DFT results

At the PBE level, Ba₂BiO₆V (space group P4/mmm) shows an E_f of -2.17 eV per atom.
At the PET-OMat-S (machine-learned potential) level, B27 titanium monosilicide (uniaxial strain ∥ [010]: +2%, transverse dimensions constant) shows a strain energy per atom of 4.796 meV atom⁻¹ and a σ (uniaxial, tension positive) of 5.025 GPa.
According to PBE, Sn2GeSiO8 (space group Cmmm) (+1.5% biaxial strain in the (001) plane) has a cell parameter a of 6.522 Å, a lattice parameter b of 6.666 Å, a c-axis lattice parameter of 6.015 Å, a theoretical density of 5.919 g/cm3, an average nearest-neighbor distance of 1.895 Å and a minimum distance from Sn to its nearest neighbors of 2.043 Å.
According to PBEsol, Hf2GeSiO8 (space group I-4) (remark: doubtful) has a directionally averaged hole effective mass (harmonic mean) of 1.401 m₀.
At the PBEsol level, FeMn₅Sn₂ (space group Amm2) (at p = 5 GPa) shows an average DOS within approximately ±0.2 eV of the Fermi level of 0.775 states/eV per atom, a spin polarisation near the Fermi level of 24.30 % and a maximum site-projected spin moment of 1.573 μB.
According to PBEsol, Al₅As₂N₃ (space group I4̄m2) has a theoretical density of 3.768 g/cm3, an average nearest-neighbor distance of 2.035 Å, a cell parameter a of 3.403 Å, a c-axis lattice parameter of 24.87 Å and a ⟨d⟩ from the N site to its 4 NNs of 1.950 Å.
According to PET-OMat-S (machine-learned potential), Br₃Cl₃Cs₂Sn₂ (space group P4̄m2) has an E_f of -1.49 eV per atom.
According to PBE, Bi₂FeInO₆ (space group R3) has an E_f of -1.27 eV per atom.
According to PBEsol, K₂SeBr₆ (potassium hexabromoselenate) (space group Fm3̄m) (biaxial ε∥ = +0.75%, (001) plane) has a theoretical density of 3.788 g/cm3, an average nearest-neighbor distance of 2.809 Å, a minimum distance from K to its nearest neighbors of 3.659 Å, a longest K–X distance (X = first-shell neighbor) of 3.687 Å and a strain perpendicular to the (001) plane of -0.812 %.
At the r²SCAN level, AlVO4 (space group P-421m) shows a calculated E_gap of 1.01 eV.
According to PBEsol, As₃GaInY (space group C2/m) has a theoretical density of 6.277 g/cm3, an average nearest-neighbor distance of 2.735 Å, a cell parameter a of 17.15 Å, a lattice parameter b of 4.018 Å, a c-axis lattice parameter of 7.846 Å and an angle between the a and c axes of the conventional cell of 102.8 deg.
According to GW (G0W0 from PBE), ClIK₂ (space group P4/mmm) (same cell size and shape as Tl₂ClI) has a calculated smallest direct gap of 6.574 eV.
According to PBEsol, CO₈Sn₃ (space group C2) has an electron band mass of 0.32 m₀.
At the r²SCAN level, a 2D sheet of TiF₃ (titanium trifluoride) (+2% equibiaxial in-plane strain) shows a magnetization M of 0.25 μ_B/atom.
At the PBEsol+D3(BJ) level, Al₃GaO₈Zn₂ (space group Cm) (remark: doubtful) shows a directionally averaged hole effective mass (harmonic mean) of 1.541 m₀.
According to PET-OMAD-S (machine-learned potential), AlGe₂O₆Ta (space group Fm3̄m) has a volume of 11.2 A^3/atom.
According to RPBE, Zn4GeSiO8 (space group I-4) has a calculated E_gap of 2.35 eV.
At the HSE06@PBE level, AlInO₃ (space group I4/mcm) (same cell size and shape as YAlO₃) shows a calculated E_gap of 1.68 eV.
At the r²SCAN level, CaCr₃NiO₈ (space group R3̄m) shows a maximum site-projected spin moment of 2.280 μB.
At the revPBE level, a 2D sheet of GeS (germanium monosulfide) (remark: doubtful) shows a directionally averaged hole effective mass (harmonic mean) of 0.798 m₀.
According to LDA, S₈Se₂Sn₅ (space group P3̄m1) (P3̄m1 configuration, 10% heteroatomic pairs) has an energy relative to the ordered P3m1 structure of 0.014 meV atom⁻¹.
At the PBEsol level, FeB-type lanthanum monosilicide (space group Pnma) (at p = 3 GPa) shows a volume of 23.8 A^3/atom. Measurements on LaSi (Pnma) at ambient pressure find a volume of 25.16 Å³/atom (diffraction).
At the r²SCAN level, WMoN2 (space group P-3m1) (+0.5% uniaxial strain along [0001]) shows a calculated E_gap of 0.00 eV.
At the HSE06@PBE level, Ba2PbHfO6 (space group P4/mmm) shows a calculated smallest direct gap of 2.262 eV.
According to GFN1-xTB (tight binding), CuPt-ordered AlAs₂Ga (under uniaxial strain of +1.5% in the [0001] direction) has a volume of 23.0 A^3/atom.
At the PBE level, Bi₂GeS₂Te₂ (space group Imm2) shows a theoretical density of 5.644 g/cm3, an average nearest-neighbor distance of 2.704 Å, a cell parameter a of 5.675 Å, a lattice parameter b of 6.052 Å, a c-axis lattice parameter of 13.87 Å and an average Bi-site bond length (first coordination sphere) of 2.994 Å.
At the r²SCAN level, Al₂GaLuO₆ (space group R3) shows an electron band mass of 0.38 m₀.
At the PBE level, GaSbSe₃ (space group Immm) shows a theoretical density of 5.806 g/cm3, an average nearest-neighbor distance of 2.738 Å, a cell parameter a of 3.935 Å, a lattice parameter b of 5.715 Å, a c-axis lattice parameter of 21.79 Å and a ⟨d⟩ from the Ga site to its 6 NNs of 2.781 Å.
At the SevenNet-0 (machine-learned potential) level, BGaP₂ (space group P4̄m2) shows a c44 of 47.22 GPa.
According to LDA+U, O2-type LCO has a volume of 7.8 A^3/atom. Experiment gives LiCoO2 (R-3m) a volume of 8.04 Å³/atom (298 K, diffraction).
According to PBEsol, Bi₂O₂Se (bismuth oxyselenide) (space group I4/mmm) (under uniaxial strain of -1.6% in the [001] direction) has a volume of 18.1 A^3/atom. Experiment gives unstrained Bi2O2Se (I4/mmm) a volume of 18.49 Å³/atom (diffraction).
At the PBEsol level, AlNbO₄ (aluminum niobate) (space group P4̄m2) shows a volume of 9.8 A^3/atom.